Formula & Space group & System & Theory & Remark & Result & measured \\
\hline
Cs₂CoS₂F & #164 & neutral sulfur-site vacancy (V_S), 24-atom cell & HSE06 & doubtful & calculated maximum bandgap in the neighbourhood of the Fermi energy 0.831 eV; calculated energy of the lowest unoccupied state relative to the highest occupied state 0.519 eV; cell spin magnetic moment 2 μB; largest atomic spin magnetic moment 0.898 μB & - \\
Ruddlesden-Popper Sr2TiO4 & I4/mmm & Pb substituting for Ti, 1 in 5 & PBEsol & - & calculated maximum bandgap in the neighbourhood of the Fermi energy 2.514 eV; calculated energy of the lowest unoccupied state relative to the highest occupied state 2.514 eV & undoped Sr2TiO4 (I4/mmm): band gap 3.5 eV (powder, UV-Vis against BaSO4) \\